Within PET-MAD-S 1.6 (machine-learned potential), ordered Sn0.5Ge0.5O2 (I4_1/a, No. 88) is found to have a compression modulus of 200 GPa.
ordered Cd0.5Hg0.5Te (P-4m2, No. 115) (+2% [100] uniaxial strain) was studied in DFT (PBEsol), where its E(ε) − E(0) equals 1.495 meV atom⁻¹ and its longitudinal stress in uniaxial tension (+) or compression (−) equals 0.750 GPa.
zinc-blende CdTe (F-43m) (+0.5% uniaxial strain along [001]) was studied in Stillinger-Weber (force field), where its volume equals 34.5 A^3/atom. In the lab, unstrained CdTe (F-43m) shows a volume of 34.01 Å³/atom (diffraction).
ordered Ge0.5Si2.5N4 (I-4, No. 82) (under biaxial strain of +3% in the (001) plane) was studied in HSE06@PBE, where its computed VBM–CBM gap equals 4.93 eV.